First-principles data

rVV10 run on AgAlPbS4 [C2] (remark: doubtful: the gap is so narrow that the bands may be crossed or inverted) finished: calculated E_gap = 0.1 eV
DFT-PBEsol run on Sc4PdPt2Ga [R-3m] finished: C33 = 205.7 GPa, C44 = 31.89 GPa, Poisson's ratio (Voigt–Reuss–Hill average) = 0.359, longitudinal wave velocity of the polycrystalline aggregate = 4.520 km/s, S-wave velocity of the polycrystalline material = 2.118 km/s, Debye temperature from elastic constants = 272.9 K
PET-OMat-S (machine-learned potential) run on Ti4Co3 [R-3] (remark: without LO-TO splitting) finished: highest phonon wavenumber at q = 0 (without LO–TO splitting) = 294 cm-1
DFT-r2SCAN run on Sc3InAlN5 [R3m], +1.5% equibiaxial strain in (10-10), other strain components zero finished: hole eff. mass (directional harmonic avg.) = 0.584 m0, E_strain = 7.489 meV atom⁻¹, half-trace of the in-plane stress tensor (compression negative) = 7.414 GPa
EAM (force field) run on hcp Ta [P6_3/mmc] finished: volume = 18 Å^3/atom [measured: Ta (P-421m): volume = 18.41 Å³/atom (diffraction)]
DFT-HSE06 run on Si3Ge5O16 [P1], 3 GPa (remark: doubtful) finished: hole eff. mass (directional harmonic avg.) = 3.665 m0
optB88-vdW run on C6H4BrNO3 [P2_1/c], 1 GPa (remark: doubtful) finished: conduction-band effective mass = 2.22 m0
DFT-r2SCAN run on ZrSi2 [Cmcm], 5 GPa finished: longest Zr–neighbour distance in the first coordination sphere = 2.938 angstrom, ΔV/V = -3.610 %
AM05 run on FeBi3O7 [C222_1] (remark: not the ground state) finished: total magnetic moment per atom = 0.3 μB/atom
WC run on CrPt5 [P4/mmm], biaxially strained by +0.5% in the (001) plane finished: DOS within ~0.2 eV of EF = 1.243 states/eV per atom, spin polarization ratio near the Fermi energy = 5.19 %, largest atomic spin magnetic moment = 0.445 μB
DFT-PBEsol run on Pd2NiSi4 [C2/m], -1.6% strain applied along the [100] axis (remark: doubtful: it relaxed to a cell whose proportions differ from the given one's by over 8%) finished: DOS within ~0.2 eV of EF = 0.334 states/eV per atom, E_strain = 0.948 meV atom⁻¹, stress along the uniaxial loading direction (positive for tension) = -1.520 GPa
DFT-r2SCAN run on TiCo2NiSi5 [P3m1] finished: volume = 13 Å^3/atom
DFT-PBEsol run on SrHOBr [C2/m] finished: modulus of rigidity (Hill average) = 9.53 GPa, VRH-averaged elastic modulus E = 25.70 GPa, Poisson's ratio (Voigt–Reuss–Hill average) = 0.348, longitudinal wave velocity of the polycrystalline aggregate = 3.282 km/s, S-wave velocity of the polycrystalline material = 1.584 km/s
DFT-r2SCAN run on CoRh6Ag [P4/mmm] (remark: not the ground state) finished: total magnetic moment per atom = 0.1 μB/atom
DFT-r2SCAN run on WCuNi6 [P4/mmm] finished: E_f = 0.0 eV atom⁻¹
HSE06@PBE run on Y4SiO8 [C2/m], 6 GPa finished: calculated E_gap = 5.3 eV
DFT-PBEsol run on CrB-type VB, -1.5% strain applied along the [010] axis finished: calculated E_gap = 0.0 eV [measured: unstrained VB (Cmcm): band gap = 0 eV (metallic, no gap)]
MACE-MPA-0 (machine-learned potential) run on Ti4TaAl5 [P4/mmm] (remark: without LO-TO splitting) finished: highest phonon wavenumber at q = 0 (without LO–TO splitting) = 289 cm-1
SCAN+rVV10 run on PtAuPb2 [P-3m1] finished: calculated E_gap = 0.0 eV
DFT-PBEsol run on Sr2SnPbO6 [C2/m] finished: volume = 14 Å^3/atom
DFT-PBEsol run on MgZn4S4Te [I-4m2] finished: E_f = -0.8 eV atom⁻¹
LDA+SOC run on Nb [Im-3m] finished: DOS within ~0.2 eV of EF = 1.509 states/eV per atom, average Fermi velocity = 5.653 10⁵ m/s
HSEsol run on SnHfS2Se2, 2D sheet finished: IP = 6.3 eV
DFT (LDA) run on Ca2TlGaN2 [P4mm] finished: E_f = -0.8 eV atom⁻¹
DFT-PBEsol run on Ag4Hg2SiGeSe4Te4 [C2] finished: E_f = -0.1 eV atom⁻¹
MACE-MPA-0 (machine-learned potential) run on RbCoGaF6 [P-31c] finished: volume = 17 Å^3/atom
revTPSS run on In6Ag2Ga [P-3m1] finished: DOS within ~0.2 eV of EF = 0.383 states/eV per atom
optB86b-vdW run on CaLaY2Te4 [Imma], Imma ordering, 46% unlike pairs (remark: doubtful: it includes the strain energy of another functional's geometry) finished: E_f = -1.5 eV atom⁻¹
GFN1-xTB (tight binding) run on In4NP3 [Pmm2] finished: volume = 24 Å^3/atom
MS2 run on Al3GaO4 [C2], biaxially strained by -2% in the (001) plane (remark: doubtful) finished: conduction-band effective mass = 0.89 m0
WC run on NiFe [Pm-3m] finished: total magnetic moment per atom = 1.7 μB/atom [measured: NiFe (alloy, Fm-3m): saturation moment per atom = 1.64 μB (magnetic induction)]
DFT-r2SCAN run on SbSeBr [P3m1] finished: median optical transition energy E_med = 3.917 eV